Simulation summary

formula	space group	case	functional	remark	result	experimental value
BaSrBiCl	P4/mmm	-	DFT (PBEsol)	-	ρ 5.321 g/cm³; mean nearest-neighbour distance 3.299 angstrom; cell parameter a 4.665 angstrom; unit cell dimension c 6.731 angstrom; average distance from the Bi site to its 6 nearest neighbors 3.321 angstrom	-
HfZrTiN3	P3m1	uniaxial strain ∥ [11-20]: +0.8%	AM05	-	N(E) within ~0.2 eV of E_F 0.337 states/eV per atom	-
W4S5Se3	Cm	+3% biaxial strain in the (100) plane, other dimensions held	GFN1-xTB (tight binding)	-	theoretical band gap 1.43 eV	-
TaW	Cmmm	uniaxial strain ∥ [100]: -3%	PET-OMAD-S (machine-learned potential)	-	volume per atom 16.4 Å³ per atom	-
GaAl2PN4	Pmm2	-	PBE+D3(BJ)	-	ρ 3.503 g/cm³; mean nearest-neighbour distance 1.788 angstrom; cell parameter a 3.280 angstrom; unit-cell parameter b 5.858 angstrom; unit cell dimension c 5.197 angstrom; average distance from the P site to its first coordination shell 1.736 angstrom	-
PdNi5Sn2	Pmm2	applied [100]–[010] shear of +6.75%	DFT (PBE)	-	theoretical band gap 0.00 eV	-
InGaAl2Se6	R3	-	MACE-MPA-0 (machine-learned potential)	-	lowest q = 0 optical phonon frequency ν_opt (minus sign if imaginary) 56.22 cm^-1	-
Hf2VCN2	Imm2	biaxially strained by -1.5% in the (010) plane	r2SCAN meta-GGA	not the ground state; doubtful	longest Hf–X distance (X = first-shell neighbor) 2.246 angstrom; out-of-plane strain normal to (010) 0.757 %	-
HfZr3O8	P-4m2	-	r2SCAN+D3(BJ)	-	formation enthalpy -3.77 eV/atom	-
YInGeSiO7	P1	biaxially strained by +1% in the (001) plane	DFT (PBEsol)	doubtful	hole effective mass m_h* harmonically averaged over directions 2.106 m_0	-
ordered Mg0.5Zn0.5O	P-4m2	(100) plane strained biaxially by +2.4%, remaining dimensions unchanged	GW (G0W0 from PBE)	-	theoretical minimum direct energy gap 3.287 eV	Mg0.5Zn0.5O (alloy, P63mc): band gap 4.5 eV (film)
GaSe (gallium selenide)	-	atomically thin sheet	r2SCAN meta-GGA	-	ionization potential 6.07 eV	-
NiO (nickel(II) oxide)	P42/mmc	uniaxial strain ∥ [100]: +1%	DFT (PBEsol)	-	lowest q = 0 optical phonon frequency ν_opt (minus sign if imaginary) 214.7 cm^-1	-
GaCl2 (gallium dichloride)	Pnna	-	r2SCAN meta-GGA	-	volume per atom 27.8 Å³ per atom	volume 27.92 Å³/atom (diffraction)
AgMgGa2Ge2	P3m1	-	DFT (PBEsol)	doubtful: the k-mesh, or the interpolation on it, may be too coarse	volume per atom 18.9 Å³ per atom	-
Ag5BiMnO6	P-31c	-	PBE+U	-	magnetization M 0.00 μ_B/atom	-
ordered In0.75Ga0.25Te0.5Se0.5	-	atomically thin sheet, ε_yy = +2%, other strain components zero, y in-plane and ⊥ shortest lattice vector	PBE+D3	-	ionization potential 5.58 eV	-
rutile ZnF2	P42/mnm	+0.8% uniaxial strain along [100]	mBJ	-	theoretical minimum direct energy gap 6.581 eV	unstrained ZnF2 (P42/mnm): band gap 7.0 eV
gamma-sodium ferrite	-	P212121 before optimization	SCAN	not the ground state; doubtful: it includes the strain energy of another functional's geometry	formation enthalpy -1.75 eV/atom	Na2Fe2O4 (phase not stated): formation enthalpy -1330.5 kJ/mol (298 K)
ordered PbHf0.5Ti0.5O3	Pmm2	-	PW91	-	theoretical band gap 2.33 eV	-
MnP-type platinum monogermanide	Pnma	biaxially strained by +1% in the (001) plane	SevenNet-0 (machine-learned potential)	-	volume per atom 17.0 Å³ per atom	unstrained PtGe (Pnma): volume 16.08 Å³/atom (diffraction)
Li2Br3	R-3c	P = 8 GPa	PET-OMat-S (machine-learned potential)	-	volume per atom 18.9 Å³ per atom	-
ordered Cd0.5Hg0.5Se0.5Te0.5	R3m	uniaxial strain ∥ [0001]: -1%	DFT-LDA	-	volume per atom 30.6 Å³ per atom	-
wurtzite lithium chloride	-	applied [0001]–[11-20] shear of +1.5%	DFT-LDA	-	theoretical minimum direct energy gap 5.749 eV	unstrained LiCl (Fm-3m): band gap 9.4 eV